Calculated properties

Sn3HfO8 (R-3) by HSE06@PBE -> calculated smallest direct gap 3.393 eV
Cd2SeTe (P-4m2) by PBEsol -> formation energy -0.45 eV per atom
Rb4ZnPAs (R3m) by MACE-MPA-0 (machine-learned potential) -> formation energy -0.39 eV per atom
Ge2N2O (C2/m) by PBE -> shortest distance from Ge to another atom 1.824 Å
SnGeN2 (Ima2) by GW (G0W0 from PBE) -> calculated band gap 1.19 eV
La2FeAlO6 (C2/m) by RPBE -> net magnetic moment 0.50 μB per atom
Sn3ZnO4 (Pmm2), -2.25% biaxial strain in the (001) plane by LDA -> calculated band gap 0.21 eV
SrBaZr2O6 (Amm2) by rigid-ion Morse (force field) (remark: doubtful) -> bulk modulus 181 GPa
Rb3Cl2Br (P-6m2), +2.4% uniaxial strain along [0001], other dimensions held by HSE06@PBE -> calculated band gap 5.23 eV
InGaSSe (P-3m1) by PET-MAD-S 1.6 (machine-learned potential) (remark: doubtful: it includes the strain energy of another functional's geometry) -> formation energy -0.67 eV per atom
TaTiSiGe (Pm), lattice parameters set to ZrTiSiGe values by PBE -> calculated band gap 0.00 eV
BiOF (R-3m), -1.2% biaxial strain in the (0001) plane by PBEsol -> strain normal to the (0001) plane 1.323 %
RuIr (Pm-3m), lattice parameters set to RuAl values by PBE -> mean distance to the nearest neighbour 2.601 Å, mean distance from the Ir site to its 8 nearest neighbours 2.601 Å
FeAsS (P21/c), -1.5% biaxial strain in the (001) plane by PET-OMAD-S (machine-learned potential) -> volume 13.6 Å³ per atom [experiment: unstrained FeAsS (P21/c): volume 14.62 Å³/atom (diffraction)]
LiTaF3 (R-3) by PBEsol -> formation energy -2.44 eV per atom
Zn4SiGe3N8 (P1), [010] axis strained uniaxially by +1.2% by PBE -> volume 12.1 Å³ per atom
TaSe2, sheet, on the lattice of TaS2 by LDA -> density of states within about 0.2 eV of the Fermi level 0.621 states/eV per atom
In3GaSe3S, isolated sheet, +1.2% equibiaxial in-plane strain by LDA -> calculated band gap 1.50 eV
CaMgGe (F-43m), -2% biaxial strain in the (111) plane by HSE06@PBE -> calculated smallest direct gap 1.673 eV
hexagonal diamond tin (P6_3/mmc) by GFN1-xTB (tight binding) (remark: without LO-TO splitting) -> highest zone-center phonon frequency 224 cm⁻¹ [experiment: Sn (β-Sn, I41/amd): highest zone-centre phonon 126.6 cm⁻¹ (Γ5 mode, zero-pressure value of fit to pressure data, Raman spectroscopy)]
Sc2InAlN4 (R-3m), biaxially strained by -1.2% in the (0001) plane by PBEsol (remark: doubtful) -> hole mass (harmonic mean over directions) 0.616 m_e
In5AlN6 (P-4m2), biaxially strained by +1.5% in the (001) plane by PBEsol -> energy relative to the unstrained cell 2.712 meV/atom, mean in-plane stress, positive in tension 2.108 GPa
ScInY2O6 (R3) by PBEsol -> calculated smallest direct gap 3.943 eV
SnSi5 (P3m1) by r2SCAN -> shear modulus (Hill average) 56.99 GPa, Young's modulus (Hill average) 139.1 GPa, elastic constant C11 164.1 GPa, elastic constant C12 43.90 GPa, elastic constant C13 37.40 GPa